DFT results

WTaS2Se2 in #187, neutral tantalum monovacancy, 24-site supercell by r2SCAN+D3(BJ) => average nearest-neighbor outward relaxation at the defect site 0.057 Å, maximum displacement of a host atom from its unrelaxed position 0.083 Å
CsAuO in Cmcm, (100) surface, 11.6 Å film by r2SCAN => conduction band minimum below the vacuum level 1.29 eV
Zr2Hf3CN4 in #8, neutral zirconium monovacancy (next to 6 N), 30-site supercell by PBEsol => D(E) averaged from about 0.4 eV below to about 0.4 eV above EF 0.221 states/eV per atom
Mo2W2TaN5 in #156, carbon atom occupying a nitrogen lattice site (next to 3 Mo and 3 W), site fraction 1/20 by PBE => D(E) averaged from about 0.4 eV below to about 0.4 eV above EF 0.464 states/eV per atom
3C-SiC in F-43m, (110) surface, 6.2 Å film, hydrogen-capped by PBEsol => conduction band minimum below the vacuum level 2.80 eV
L10 FeNi, (110)-oriented surface, 7.0 Å slab by PBEsol => workfunction 4.73 eV
ZrHfSiGeO8 in #119, neutral oxygen monovacancy (next to 1 Si), 36-atom cell, μi = μi(pure element) by PBEsol => energy of formation 5.73 eV
Sc3Y2N5 in #12, neutral nitrogen-on-scandium antisite (site 2 of 2), 30-atom cell, μi = μi(pure element) by r2SCAN => energy of formation 9.16 eV
Pb3SSeTe in #156 by PBE => calculated minimum vertical band gap 0.604 eV
wurtzite cadmium sulphide, gallium atom occupying a cadmium lattice site, site fraction 1/18 by PBE (remark: doubtful: it includes the strain energy of another functional's geometry) => ΔE_sub 0.73 eV
Cd2AsI in #160, neutral cadmium monovacancy (4-fold site), 28-site supercell by PBEsol => maximum displacement of a host atom from its unrelaxed position 0.207 Å
Nb4TaC4N in Amm2 by PBE => atomic volume 11.4 Å^3/atom
TiHfGeSi3, film, in (100) orientation,, thickness t ≈ 9 Å (ordered-cell indices) by r2SCAN => calculated VBM–CBM gap 0.00 eV
Al3Ag, film, in (100) orientation,, slab thickness ca. 10 Å, Miller indices {111} referred to the underlying cubic lattice by r2SCAN => D(E) averaged from about 0.2 eV below to about 0.2 eV above EF 0.335 states/eV per atom
SnCSi4 in Cm by r2SCAN => mean interatomic distance between carbon and its 4 nearest neighbouring atoms 2.074 Å
PtSeS in P3m1, neutral Pt vacancy (next to 6 S), 36-atom cell by vdW-DF-cx => D(E) averaged from about 0.4 eV below to about 0.4 eV above EF 0.341 states/eV per atom
Sn3SiGe4 in #215, phosphorus atom occupying a germanium lattice site, dopant: P, 25% by WC+SOC (remark: doubtful) => D(E) averaged from about 0.4 eV below to about 0.4 eV above EF 0.293 states/eV per atom
ZrHfGe2O8 in #82, neutral germanium monovacancy (site 2 of 2), 24-site supercell by PBE => net spin magnetization integrated over the cell 4 Bohr magnetons, largest local spin magnetic moment μ_spin 0.724 Bohr magnetons
GeSSe in P2/m, sheet, 4 layers by PBE+D3 => workfunction 5.48 eV
niobium monosulfide (NbS) in #187, (11-20)-oriented surface, 8.2 Å slab by WC => workfunction 4.08 eV
In2Sc3N5 in #139, (110)-oriented surface, 6.9 Å slab by PBE => conduction band minimum below the vacuum level 3.45 eV
TiZnSb2 in #160, 2D sheet, 2L by PBE+D3(BJ) (remark: doubtful) => conduction band minimum below the vacuum level 4.35 eV
NiPd in #166, (10-10)-oriented surface, 6.1 Å slab by LDA => nearest-neighbor distance averaged over all atoms 2.434 Å, geometric slab thickness excluding atomic radii 4.911 Å, shortest interatomic distance 2.339 Å
SeS5 in #5 by PET-OMat-S+D3(BJ) (machine-learned potential) (remark: doubtful: the cell and its end members may not have kept one structure) => enthalpy of mixing ΔH_mix with respect to pure P3221 selenium and P3221 sulfur 14.15 meV/atom
calcite-type indium borate by AM05 => atomic volume 10.6 Å^3/atom [experiment: volume = 10.36 Å³/atom (296 K, diffraction)]
Cu2Sb-type MnAlGe in P4/nmm, (100) surface, 7.8 Å film by vdW-DF2 => D(E) averaged from about 0.2 eV below to about 0.2 eV above EF 0.624 states/eV per atom, spin polarization ratio near the Fermi energy -6.95 %, largest local spin magnetic moment μ_spin 2.982 Bohr magnetons
K4HfCS6 in Imm2, (010) surface, 5.7 Å film by SevenNet-l3i5 (machine-learned potential) => surface energy per unit area 0.26 J m-2
tetragonal zirconium oxysulfide, (100)-oriented surface, 14.4 Å slab by LDA => conduction band minimum below the vacuum level 5.00 eV
YSc2In3N6 in C2/m, (100) surface, 4.9 Å film by PBEsol => surface energy per unit area 2.32 J m-2
GaInSeTe in #160, 2D sheet, 2L by LDA => calculated VBM–CBM gap 1.03 eV
CdMg5SeTe5 in #8 by PBEsol+D3(BJ) => calculated VBM–CBM gap 1.88 eV
GaCu2BSe4 in #82 by PET-MAD-S 1.6+D3(BJ) (machine-learned potential) => C44 49.05 GPa, Poisson's ratio (Hill) 0.293, longitudinal sound velocity vl (polycrystalline) 4.691 km/s, isotropic aggregate VS 2.540 km/s, Debye temperature ΘD from the average sound velocity 316.3 K